Simulation summary

Compound	Symmetry	System	Method	Remark	Result	measured
RhSnPb	Pba2	2 + 2 superlattice	r²SCAN	-	average volume per atom 21.9 Å³/atom	-
AgAl	P21/m	-	r²SCAN	-	average volume per atom 16.8 Å³/atom	AgAl (R-3m): volume = 17.18 Å³/atom (diffraction)
Cs3Rb3TeSe5	P31m	2 + 2 superlattice	GGA-PBEsol	-	average volume per atom 41.7 Å³/atom	-
SnSiO4	I-4m2	-	rigid-ion Morse (force field)	-	bulk modulus K 206 GPa	-
Pd4Si	Cmmm	-	r²SCAN	doubtful: two programs disagree under PBEsol	real refractive index (193 nm) 1.222	-
Mn2FeIr2CoAlGa	Pmm2	1 + 1 superlattice	HSE	doubtful: the cells may differ in a second way, such as a distortion that only some of them made, so their differences needn't come from the stated change	density of states within about 0.4 eV of the Fermi energy 0.302 states/eV per atom; spin polarisation near the Fermi level -11.15 %	-
Y2Pt4PbGe	P-3m1	1 + 1 superlattice	r²SCAN	-	formation energy per atom -0.93 eV/atom	-
InSn	P-3m1	2 + 2 superlattice	vdW-DF3-opt1	-	density of states within about 0.4 eV of the Fermi energy 0.537 states/eV per atom	-
SrMgPF	P4/nmm	-	HSE06+BSE	-	median photon energy of the optical transitions 4.957 eV	-
RbAgCdSe2	I-4m2	-	r²SCAN	-	formation energy per atom -0.82 eV/atom	-
Ba8PbGeP2	P4/mmm	1 + 1 superlattice	PET-OMat-S (machine-learned potential)	-	average volume per atom 42.9 Å³/atom	-
VW3	Immm	-	GGA-PBEsol	-	formation energy per atom -0.08 eV/atom	-
Nb2CoIrNi8	Pmn21	2 + 2 superlattice	r²SCAN	-	average volume per atom 11.9 Å³/atom	-
Sb2S2Te	-	sheet, two layers, parallel, S over Te	r2SCAN+rVV10	-	bilayer binding energy 0.291 J/m²	-
Ta2Nb5V5	P2/c	2 + 2 superlattice	r²SCAN	-	average volume per atom 16.1 Å³/atom	-
YbPtPb2	P4/mmm	-	rVV10+SOC	-	density of states within about 0.4 eV of the Fermi energy 2.530 states/eV per atom; polycrystalline shear modulus in the Voigt-Reuss-Hill approximation 18.35 GPa; Young's modulus E in the Hill approximation 50.21 GPa; C11 86.34 GPa; C12 68.71 GPa; C13 50.21 GPa	-
Nb3Ta2Mo2	R-3m	-	r²SCAN	-	formation energy per atom -0.11 eV/atom	-
CdHgSe2	P4/nmm	2 + 2 superlattice	r²SCAN	-	density of states within about 0.4 eV of the Fermi energy 0.410 states/eV per atom	-
AgInSTe	R3m	-	HSE	doubtful: it includes the strain energy of another functional's geometry	formation energy per atom -0.30 eV/atom	-
Ir4CoPtNi2	P-4m2	2 + 2 superlattice	AM05	-	density of states within about 0.4 eV of the Fermi energy 1.291 states/eV per atom	-
Sc2ZnS	Cmcm	-	PET-MAD-S 1.6 (machine-learned potential)	-	average volume per atom 18.6 Å³/atom	-
CsScCdS3	Cmcm	-	GGA-PBEsol	doubtful	electron band mass 1.50 m₀	-
Y2SeSF2	P2/m	1 + 1 superlattice	GGA-PBEsol	-	average volume per atom 19.8 Å³/atom	-
Fe4Ti2SiGe	P4/mmm	1 + 1 superlattice	HSE	-	calculated band gap Eg 1.87 eV	-
LaFI2	-	freestanding sheet, two layers, parallel, I over La	rev-vdW-DF2	-	E_vac − E_VBM 6.57 eV	-
magnesium tin nitride	Cm	-	GGA-PBEsol	-	electron band mass 0.11 m₀	-
UAsSe	P4/nmm	-	SevenNet-0 (machine-learned potential)	-	formation energy per atom -1.00 eV/atom	-
Cd2SeS	P3m1	3 + 3 superlattice	Stillinger-Weber (force field)	-	polycrystalline shear modulus in the Voigt-Reuss-Hill approximation 35.91 GPa; Young's modulus E in the Hill approximation 89.09 GPa; Poisson's ratio (Voigt–Reuss–Hill average) 0.240; isotropic aggregate VP 4.447 km/s; transverse elastic wave velocity in the polycrystal 2.599 km/s; Debye characteristic temperature from elastic data 288.8 K	-
ZrV2Mn	P4/mmm	-	r²SCAN	-	average volume per atom 14.8 Å³/atom	-
SrMgCoGa2	P4/mmm	-	HISS	doubtful	net spin moment 0.23 μ_B/atom	-
SrZrN2	R-3m	-	PET-OMat-S+D3(BJ) (machine-learned potential)	-	formation energy per atom -1.53 eV/atom	-
Ti3Pb	Pm-3n	-	GGA-PBEsol	-	net spin moment 0.13 μ_B/atom	-